Computed values

Compound  Symmetry  System  Method  Remark  Result  measured
FeB-type manganese monoboride  Pnma, #62  -  DFT-PBEsol  without LO-TO splitting  top optical phonon 780 cm-1  -
Mn2GaSi  P4/mmm  on the lattice of Mn2AlSi  optPBE-vdW  -  density of states within about 0.2 eV of the Fermi level 0.945 states/eV per atom; mean Fermi velocity 2.821 10⁵ m/s; spin polarisation near the Fermi level -74.81 %; largest spin moment on one atom 1.288 μB  -
NbFe2  I4/mmm  -  optB88-vdW  -  energy of formation -0.04 eV/atom  NbFe2 (C14 Laves (MgZn2 type), P63/mmc): formation enthalpy = -40.8 kJ/mol (drop solution calorimetry)
K<sub>2</sub>NaGaI<sub>4</sub>  P2/m, #10  -  DFT-HSE06  -  calculated smallest direct gap 3.916 eV  -
BaRh3B2  P6/mmm  +2% biaxial strain in the (0001) plane, other dimensions held  SevenNet-0 (machine-learned potential)  -  lowest optical phonon at the zone centre (negative if imaginary) 44.92 cm⁻¹  -
LaAlSeS  Pm, #6  -  WC  -  energy of formation -1.46 eV/atom  -
ordered Ge<sub>0.75</sub>Sn<sub>0.25</sub>S<sub>0.5</sub>Se<sub>0.5</sub>  Cmmm, #65  -  DFT-PBEsol  -  volume 21.5 Å³/atom  -
NbCdBr<sub>4</sub>  C2/m, #12  -  LAK  doubtful: it includes the strain energy of another functional's geometry  energy of formation -0.95 eV/atom  -
CuAl  Pm-3m, #221  -  HISS  -  calculated band gap 0.00 eV  CuAl (body-centered orthorhombic): band gap = 0 eV (metallic, no gap)
ordered In<sub>0.4</sub>Al<sub>0.6</sub>As  R3m, #160  -  GW (G0W0 from r2SCAN)  -  calculated band gap 1.67 eV  -
ordered Hg<sub>0.4</sub>Zn<sub>0.6</sub>Se<sub>0.4</sub>Te<sub>0.6</sub>  R3m, #160  -  DFT-PBEsol  -  lowest optical phonon at the zone centre (negative if imaginary) 16.68 cm⁻¹; mean lattice thermal conductivity at 300 K 1.055 W/(m K); lattice thermal conductivity across the c axis at 300 K 1.372 W/(m K); mean lattice thermal conductivity at 300 K with a single isotope of each element 1.069 W/(m K)  -
AgI3  R-3m  -  DFT-HSE06  -  volume 40.8 Å³/atom  -